According to PBEsol, wurtzite ZnS has a volume per atom of 19.2 Å3/atom. Measurements on it find a volume of 19.81 Å³/atom (diffraction).
At the revTPSS level, trigonal SnSi2Ge (P3m1, No. 156) shows a volume per atom of 24.4 Å3/atom.
At the MACE-MPA-0 (machine-learned potential) level, scheelite-type HfGeO4 shows a volume per atom of 10.6 Å3/atom. In experiments on it, the volume is 10.34 Å³/atom (diffraction).
At the PBE level, Sc4HfZrO10 (Amm2) shows a volume per atom of 13.7 Å3/atom.
At the PBEsol level, orthorhombic InGaPAs (Pmm2, No. 25) shows a volume per atom of 23.9 Å3/atom.
At the PET-MAD-S 1.6 (machine-learned potential) level, FeSi-type RuSi (P2_13, No. 198) shows a volume per atom of 13.1 Å3/atom.
According to r2SCAN, cubic Hf3ZrN4 (Pm-3m, No. 221) has a volume per atom of 11.6 Å3/atom.
At the PET-OMat-S (machine-learned potential) level, smithsonite (ZnCO3) (R-3c) shows a volume per atom of 9.8 Å3/atom. When it is measured, the volume is 9.39 Å³/atom (diffraction).